First-principles data

formula	space group	system	theory	remark	result	experimental value
HfBa₂Te₄	P2₁/m	neutral vacant barium site (site 1 of 2), 28-atom cell	r²SCAN	-	mean outward relaxation of the nearest neighbours around the defect 0.018 Å; largest displacement of a host atom 0.268 Å	-
Hf2TaRu	P4/mmm	Sc substituting for Hf, 1 in 16	HSE06	doubtful: it includes the strain energy of another functional's geometry	substitutional energy 0.05 eV	-
MnAsS₄	-	tin dopant on an arsenic site in a sheet, 1 in 6	r²SCAN	-	WF 5.77 eV	-
BaMgZn2Al2	P-3m1	neutral Al vacancy, 24-atom cell, from the pure elements	PBEsol	doubtful	formation energy 0.80 eV	-
In₄La₃Ge	I4/mcm	-	r²SCAN	-	length of lattice vector a 8.682 Å; c-axis lattice parameter 12.17 Å	a = 8.517, c = 11.902 Å (single crystal, single-crystal X-ray diffraction)
ordered InTe₀.₅Se₀.₅	R3̄m	(112̄0)-oriented surface, 6.4 Å film	r²SCAN	-	mean distance to the closest neighbouring atom 2.899 Å; separation of the film's two opposite outermost atomic planes 4.186 Å; minimum atomic pair distance r_min 2.810 Å	-
Al₅Ga	P6̄m2	(112̄0)-oriented surface, 5.7 Å film	MS0	-	density of states N(E) averaged over approximately EF ± 0.2 eV 0.342 states/eV per atom	-
MoCaSiO₅	C2/c	neutral vacant calcium site, 32-atom cell	HSE06	doubtful	net magnetic moment of the simulation cell (spin only) 6 Bohr magnetons	-
CsPSSe₂	Immm	(1 1 0)-oriented surface, 11.4 Å film	HSE06	-	mean distance to the closest neighbouring atom 2.454 Å; separation of the film's two opposite outermost atomic planes 8.755 Å; minimum atomic pair distance r_min 2.125 Å	-
Au₃SrGe	C2/m	neutral vacant germanium site, 30-atom cell, from the pure elements	PET-OMAD-S (machine-learned potential)	-	formation energy 1.68 eV	-
SnAs	P6₃/mmc	(101̄0)-oriented surface, 10.3 Å film	PBEsol	-	WF 4.78 eV	-
ordered Mg₀.₅Cd₀.₅S₀.₅Te₀.₅	R3m	-	HSE06	-	length of lattice vector a 4.336 Å; c-axis lattice parameter 42.77 Å; crystallographic density Dx 4.240 g/cm³; mean distance to the closest neighbouring atom 2.582 Å; minimum atomic pair distance r_min 2.446 Å	-